[r2SCAN meta-GGA] pyrite-type GeO2: formation enthalpy = -1.58 eV atom⁻¹; vs measured: GeO2 (quartz type, P3121): formation enthalpy -1.904 eV/atom
[HSEsol] Hg2Mg2Se3Te (space group C2, No. 5) (remark: without LO-TO splitting): highest phonon wavenumber at q = 0 (without LO–TO splitting) = 291 cm⁻¹
[r2SCAN meta-GGA] Bi2O6W(20-1) surface (space group C2/m, No. 12): surface energy γ = 0.51 J m⁻²
[r2SCAN, harmonic] B6Na (space group Pm-3m, No. 221): lowest optical phonon frequency ω_opt(Γ) in r2SCAN (< 0 if imaginary) = 140 cm⁻¹, max. phonon frequency at q = 0 (r2SCAN, without NAC) = 1304 cm⁻¹, r2SCAN frequency of the softest cell-doubling mode (imaginary shown as negative) = 117 cm⁻¹, r2SCAN most negative phonon frequency (0 if no imaginary modes) = 0 cm⁻¹, phonon cutoff frequency from r2SCAN = 1304 cm⁻¹, centre of gravity of the r²SCAN vibrational density of states = 560 cm⁻¹
[r2SCAN meta-GGA] Y2Ir2In (space group Immm): net magnetization = 0.00 μB per atom
[r2SCAN+rVV10] HfLa3O(111) surface (space group Pm-3m, No. 221): vacuum work function = 3.43 eV
[vdW-DF-cx] rock-salt ZrN (space group Fm-3m): density = 7.36 g/cm3, energy above the convex hull of competing phases = 5 meV/atom, DOS(E_F) = 0.33 per eV per atom; vs measured: density 7.09 g/cm³ (cubic, 298 K)
[anisotropic Eliashberg theory in r2SCAN] La4Sn2I3 (space group P-3m1): anisotropic Migdal–Eliashberg critical temperature T_c calculated with r²SCAN = 0.0 K
[r2SCAN meta-GGA] AlEr2S (space group Cmcm, No. 63) (remark: without scattering by electrons; metallic, and in good metals electrons carry most of the heat; the lattice part leaves out scattering by electrons, so may be too high): κ_lat along the a axis at 300 K from the phonon Boltzmann equation in r2SCAN = 8.75 W/m·K, b-axis lattice thermal conductivity at 300 K from the Boltzmann transport equation with r2SCAN = 5.85 W/m·K, c-axis κ_lat at 300 K from first-principles Boltzmann transport (r²SCAN) = 10.15 W/m·K, r2SCAN-BTE orientationally averaged lattice thermal conductivity at 300 K in the isotopically pure limit = 8.37 W/m·K, largest principal value of the r2SCAN BTE lattice thermal conductivity tensor at 300 K = 10.15 W/m·K
[r2SCAN meta-GGA] Ag6In2Zn(130) surface (space group Cmcm, No. 63): surface energy γ = 0.82 J m⁻²
[G0W0 with spin-orbit coupling] Al2AsP (space group P-4m2, No. 115): calculated band gap E_g = 2.22 eV
[Boltzmann equation in r2SCAN] FeMn3S6 (space group P1, No. 1), temperature: 300: mean fractional phonon linewidth ⟨Γ/ω⟩ at T = 300 K from r²SCAN = 5.0 %, fraction of the phonon thermal conductivity carried by interband tunneling at 300 K (r2SCAN BTE) = 18.04 %
[r2SCAN meta-GGA] YNiGeSi (space group Cmcm): color coordinate difference a* − b* = -2.0
[r2SCAN meta-GGA] Al6TaTi(101) surface (space group P4/mmm, No. 123): surface energy γ = 1.96 J m⁻²
[isotropic Eliashberg theory in r2SCAN] Ho5Se5Si (space group C2/m, No. 12): T_c from the isotropic Eliashberg equations using r2SCAN with any SOC correction applied = 0.0 K
[r2SCAN+rVV10] O3Sn2(0001) surface (space group R-3, No. 148): E_vac − E_VBM = 5.62 eV
[HSE06, on the structure from r2SCAN, of the electrons alone, at long wavelengths] BaCs4F6 (space group R-3c, No. 167): optical birefringence from the HSE06 hybrid functional = 0.015, n_HSE06 = 1.478
[r2SCAN+rVV10 with independent particles and HSE06's gap, at long wavelengths] stannite CuZn2InS4 (space group I-42m): IPA birefringence Δn(0) in the static limit = 0.026, static refractive index in the independent-particle approximation = 2.45
[r2SCAN meta-GGA] Al2N2O3SiSr(001) surface (space group P212121, No. 19): surface energy γ = 1.49 J m⁻²
[HSE06 hybrid DFT] Cd3ZnSe4 (space group I-42m): calculated direct gap E_g^dir = 1.63 eV, calculated E_g (with SOC) = 1.49 eV, density = 5.44 g/cm3, energy above the convex hull of competing phases = 6 meV/atom
[r2SCAN+D4] GeSe (space group Cmcm) (remark: without scattering by electrons): κ_lat along the a axis at 300 K from the phonon Boltzmann equation in r2SCAN = 8.98 W/m·K, b-axis lattice thermal conductivity at 300 K from the Boltzmann transport equation with r2SCAN = 0.77 W/m·K, c-axis κ_lat at 300 K from first-principles Boltzmann transport (r²SCAN) = 6.64 W/m·K, r2SCAN-BTE orientationally averaged lattice thermal conductivity at 300 K in the isotopically pure limit = 5.66 W/m·K, largest principal value of the r2SCAN BTE lattice thermal conductivity tensor at 300 K = 8.98 W/m·K; vs measured: GeSe (Pnma): thermal conductivity 2.5 W/(m K) (300 K), thermal conductivity 2.2 W/(m K) (polycrystal, 300 K)
[HSE06 hybrid DFT] Mg3NiO4 (space group R-3m, No. 166): atomic volume = 9.2 A^3/atom
[r2SCAN+rVV10] GeMgP2 (space group I-42d, No. 122): κ_lat along the a axis at 300 K from the phonon Boltzmann equation in r2SCAN = 21.72 W/m·K, b-axis lattice thermal conductivity at 300 K from the Boltzmann transport equation with r2SCAN = 21.72 W/m·K, c-axis κ_lat at 300 K from first-principles Boltzmann transport (r²SCAN) = 24.88 W/m·K, phonon MFP at 50% of cumulative κ_L at 300 K from the Boltzmann transport equation with r2SCAN = 186.5 nm, r2SCAN-BTE orientationally averaged lattice thermal conductivity at 300 K in the isotopically pure limit = 23.98 W/m·K, relative weight of four-phonon processes in the scattering of heat-conducting phonons at 300 K (r2SCAN Boltzmann transport) = 6.7 %
[PBEsol, with HSE06's band energies] O2SSm2 (space group P-3m1, No. 164): share of electron resistivity from LA and TA phonon scattering (nearest 5%) = 0.00 %, electron transport relaxation time τ_e = 18 fs, electron mobility along the highest-mobility axis (full matrix elements) = 52 cm²/(V s), n-type Seebeck coefficient magnitude predicted by that model for 10¹⁸ carriers/cm³ = 440 μV/K, conduction-band density-of-states mass from the HSE06 band structure = 1.00 m_e, percentage of hole resistivity due to acoustic phonon scattering (rounded to the nearest 5%) = 20 %